karelianite (vanadium sesquioxide); HSE; calculated E_g^dir: 2.15 eV; ρ_calc: 4.95 g/cm^3; energy relative to competing phases: 7 meV per atom [expt.: density 4.87 g/cm³ (293 K); V2O3 (C2/c): band gap 0.6 eV (at an unstated temperature)]
Ni15SbTi4 (P4/m, #83); r²SCAN; bulk modulus K: 208 GPa